| compound | space group | case | theory | remark | result | measured |
|---|---|---|---|---|---|---|
| ordered Ta0.5Nb0.5C | P-6, no. 174 | 5 GPa | DFT-r2SCAN | - | average DOS within approximately ±0.4 eV of the Fermi level 0.459 states/eV per atom | - |
| ordered Sn0.2Si0.8 | Cm, no. 8 | ε_biax = -2.4% in the (001) plane | MACE-MPA-0 (machine-learned potential) | - | V/N 23 Å³/atom | - |
| monoclinic SnK2Br6 | - | -1.5% (001) biaxial strain, out-of-plane dimension fixed | r²SCAN+rVV10 | doubtful | hole effective mass (harmonic mean over directions) 3.159 m0 | - |
| InV2C | P63/mmc, no. 194 | ε_biax = -1.5% in the (0001) plane | SevenNet-l3i5 (machine-learned potential) | - | V/N 13 Å³/atom | - |
| ZnHF | F-43m, no. 216 | - | GW (G₀W₀@PBE) | - | calculated E_g (direct) 3.220 eV | - |
| Hg2ZnTe3 | C2 | - | PET-OMat-S (machine-learned potential) | - | shear modulus (VRH average) 10.18 GPa; E_Hill 25.08 GPa; Poisson's ratio (Voigt–Reuss–Hill average) 0.233; polycrystalline P-wave velocity 1.987 km/s; isotropic aggregate V_S 1.173 km/s; Debye temperature derived from elastic moduli 122.1 K | - |
| Ni2PtFe | Pmma, no. 51 | uniaxial [100] strain of -2.4% | DFT-PBEsol | - | distance from Fe to its farthest first-shell neighbor 2.766 angstrom; average lateral strain 0.717 % | - |
| NbTi2PbO6 | R32, no. 155 | - | DFT-r2SCAN | - | net magnetization 0.1 μ_B/atom | - |
| Sn4Pt3PdTi4 | P-43m, no. 215 | strained +2.25% in shear between [110] and [001] | PET-MAD-S 1.6 (machine-learned potential) | - | energy difference ΔE with respect to the unstrained lattice 1.954 meV/atom; stress in shear 1.407 GPa | - |
| Ga3B2P5 | R3m, no. 160 | - | PET-OMAD-S (machine-learned potential) | without LO-TO splitting | highest Γ-point phonon frequency 713 cm⁻¹ | - |
| AgFeF4 | Cmmm | -1% uniaxial strain along [100] | MACE-MPA-0 (machine-learned potential) | - | V/N 15 Å³/atom | - |
| ordered In0.6Ga0.4Sb | Cm, no. 8 | - | DFT-r2SCAN | - | E_f -0.2 eV per atom | - |
| RbF | F-43m | - | DFT-PBEsol | - | V/N 29 Å³/atom | RbF (Fm-3m): volume 22.43 Å³/atom (diffraction) |
| Ag2AlSn | P-6m2 | - | DFT-PBEsol | - | E_f 0.0 eV per atom | - |
| CdPbSeTe | R3m, no. 160 | - | PET-OMat-S (machine-learned potential) | - | V/N 29 Å³/atom | - |
| Sr2BaO3 | P-3m1, no. 164 | uniaxial [0001] strain of -2% | GW (G₀W₀@PBE) | - | calculated E_g (direct) 4.191 eV | - |